Calculated properties

| compound | space group | experimental value | theory | volume [Å³/atom] |
|---|---|---|---|---|
| Co3PdSi4 | R3 | - | MACE-MPA-0 (machine-learned potential) | 11.5 |
| Si | Ia-3 | volume 18.26 Å³/atom (diffraction) | SevenNet-l3i5 (machine-learned potential) | 18.5 |